Simulation summary

Cd<sub>2</sub>P<sub>3</sub>SbSn<sub>2</sub> (space group C2, No. 5) was studied in r²SCAN+rVV10, where its average volume per atom equals 27.3 A^3/atom. Within r²SCANh, Al2AsSb (space group P-4m2) (-2.4% biaxial strain in the (001) plane) is found to have an average volume per atom of 25.2 A^3/atom. Within r²SCAN, Br<sub>3</sub>ClFr<sub>6</sub>H<sub>2</sub> (space group Cm, No. 8) is found to have an average volume per atom of 45.2 A^3/atom. Within r²SCAN, α-cristobalite-like CO<sub>2</sub> is found to have an average volume per atom of 7.5 A^3/atom. Measurements on CO2 (Pa-3) find a volume of 14.82 Å³/atom (150 K, diffraction). Within r²SCAN+SOC, MgHfZnGa (space group Pmmm) is found to have an average volume per atom of 17.3 A^3/atom. As<sub>9</sub>LiNa<sub>2</sub> (space group C2/m, No. 12) was studied in PET-OMat-S (machine-learned potential), where its average volume per atom equals 23.5 A^3/atom. Within GGA-PBEsol, BaSiP2O8 (space group C2/m) (at 6 GPa) is found to have an average volume per atom of 11.6 A^3/atom. Within PET-OMAD-S (machine-learned potential), Ag<sub>2</sub>As<sub>3</sub>CuSr<sub>3</sub> (space group R32, No. 155) is found to have an average volume per atom of 23.7 A^3/atom. TiPt4Al3 (space group P4/mmm) was studied in r²SCAN+SOC, where its average volume per atom equals 14.8 A^3/atom. Within HISS, La<sub>3</sub>S<sub>2</sub>Se (space group P-3m1, No. 164) is found to have an average volume per atom of 26.1 A^3/atom. Ba<sub>2</sub>BeN<sub>2</sub> (space group I4/mmm, No. 139) was studied in mBEEF, where its average volume per atom equals 20.5 A^3/atom. Within GGA-PBEsol, Li4HgSb2 (space group R-3m) is found to have an average volume per atom of 25.3 A^3/atom. GaNbNi<sub>4</sub> (space group C2/m, No. 12) (-2% biaxial strain in the (010) plane) was studied in r²SCAN, where its average volume per atom equals 12.0 A^3/atom. Within rVV10, TiF (space group R-3m) is found to have an average volume per atom of 13.4 A^3/atom. Within HSE06, Bi<sub>2</sub>CaZr (space group C2/m, No. 12) is found to have an average volume per atom of 29.8 A^3/atom. Pt2CuAg5 (space group I4/mmm) was studied in r²SCAN, where its average volume per atom equals 16.0 A^3/atom. Within Hartree-Fock, AlGaS<sub>4</sub>Sr (space group P4/nbm, No. 125) is found to have an average volume per atom of 26.3 A^3/atom. Within r²SCAN, beta-Al2TiO5 (space group Cmcm) (+2.4% uniaxial strain along [010]) is found to have an average volume per atom of 10.3 A^3/atom. Within r²SCAN, Cr<sub>2</sub>FeS<sub>4</sub> (space group C2/m, No. 12) is found to have an average volume per atom of 13.6 A^3/atom. Experiment gives Cr2FeS4 (Fd-3m) a volume of 17.83 Å³/atom (diffraction). Zn4SnGeO8 (space group F-43m) was studied in PET-MAD-S 1.6 (machine-learned potential), where its average volume per atom equals 10.9 A^3/atom. Within PET-OMat-S (machine-learned potential), Ir<sub>2</sub>NbZr<sub>2</sub> (space group Immm, No. 71) is found to have an average volume per atom of 19.3 A^3/atom. Within SCAN+rVV10, Ca3Al4Cd2 (space group P-62m) is found to have an average volume per atom of 23.0 A^3/atom. PoO2 (space group Fm-3m) (+1% biaxial strain in the (001) plane) was studied in GGA-PBEsol, where its average volume per atom equals 13.7 A^3/atom. Experimentally, unstrained PoO2 (Fm-3m) has a volume of 14.93 Å³/atom (diffraction). Within r²SCAN, Cd<sub>2</sub>HgSe<sub>4</sub>Zn (space group Cm, No. 8) is found to have an average volume per atom of 27.4 A^3/atom. LaPdSi (space group I4<sub>1</sub>md, No. 109) (+0.75% uniaxial strain along [110]) was studied in PET-OMat-S (machine-learned potential), where its average volume per atom equals 22.6 A^3/atom. CoGeV (space group P6<sub>3</sub>/mmc, No. 194) (-0.8% biaxial strain in the (0001) plane) was studied in r²SCAN, where its average volume per atom equals 12.1 A^3/atom. Sc<sub>2</sub>Si (space group P6<sub>3</sub>/mmc, No. 194) was studied in r²SCAN, where its average volume per atom equals 19.0 A^3/atom. AsBGaSb (space group P3m1, No. 156) was studied in HISS, where its average volume per atom equals 20.3 A^3/atom. Within optPBE-vdW, Ba2HFI2 (space group #115) (uniaxial [110] strain of +1.6%) is found to have an average volume per atom of 29.7 A^3/atom. Within MACE-MPA-0 (machine-learned potential), LuSbO4 (space group I41/a) is found to have an average volume per atom of 12.3 A^3/atom. Within CAM-B3LYP, RbK2F3 (space group Immm) is found to have an average volume per atom of 21.3 A^3/atom. Within rVV10, SSe<sub>7</sub>TiZr<sub>3</sub> (space group P3m1, No. 156) is found to have an average volume per atom of 24.8 A^3/atom.